{"compound": "WTi2VSe8", "space_group": "Cmm2", "method": "DFT-LDA", "volume [Å³ per atom]": 20.7}
{"compound": "hexagonal BaVSe3", "system": "(0001)-plane biaxial strain: -1.5%", "method": "DFT (PBE)", "volume [Å³ per atom]": 25.1, "measured": "unstrained BaVSe3 (P63/mmc): volume 24.87 Å³/atom (diffraction)"}
{"compound": "Na4CrNi3O8", "space_group": "R-3m", "method": "PBE+U", "volume [Å³ per atom]": 10.3}
{"compound": "HfWO4", "space_group": "Pc", "method": "DFT-LDA", "volume [Å³ per atom]": 10.5}
{"compound": "LaMgBiSb", "space_group": "P4/nmm", "method": "MACE-MPA-0 (machine-learned potential)", "volume [Å³ per atom]": 29.3}
{"compound": "Hg11Ga4P4Cl16", "space_group": "C2/m", "method": "DFT-LDA", "volume [Å³ per atom]": 27.4, "measured": "volume 29.07 Å³/atom (293 K, diffraction)"}
{"compound": "Ca2SeSO2", "space_group": "R3m", "method": "AM05", "volume [Å³ per atom]": 18.9}
{"compound": "InSc3O6", "space_group": "R-3", "method": "DFT (PBE)", "volume [Å³ per atom]": 12.2}
{"compound": "WTiO4", "space_group": "Cmmm", "method": "DFT (PBE)", "volume [Å³ per atom]": 11.1}
{"compound": "Si2CN4", "space_group": "Aea2", "system": "(001)-plane biaxial strain: -1%", "method": "DFT (PBE)", "volume [Å³ per atom]": 13.3}
{"compound": "rock-salt VC", "space_group": "Fm-3m", "system": "under 12 GPa", "method": "DFT (PBEsol)", "volume [Å³ per atom]": 8.5, "measured": "VC (Fm-3m) at ambient pressure: volume 9.14 Å³/atom (diffraction)"}
{"compound": "BaSnHf2O6", "space_group": "P4/mmm", "method": "DFT (PBEsol)", "volume [Å³ per atom]": 14.0}
{"compound": "Ni2AuSn", "space_group": "P4/mmm", "system": "(001)-plane biaxial strain: +3.6%", "method": "r2SCAN meta-GGA", "volume [Å³ per atom]": 14.6}
{"compound": "CaF2", "space_group": "Fm-3m", "system": "-0.5% biaxial strain in the (111) plane", "method": "r2SCAN meta-GGA", "volume [Å³ per atom]": 13.3, "measured": "unstrained CaF2 (Fm-3m): volume 13.58 Å³/atom (diffraction)"}
{"compound": "MgSb2TiS6", "space_group": "R3", "method": "DFT (PBEsol)", "volume [Å³ per atom]": 21.6}
{"compound": "Hf2ZrTiO8", "space_group": "Cmmm", "system": "-2.4% biaxial strain in the (010) plane", "method": "DFT (PBEsol)", "volume [Å³ per atom]": 11.5}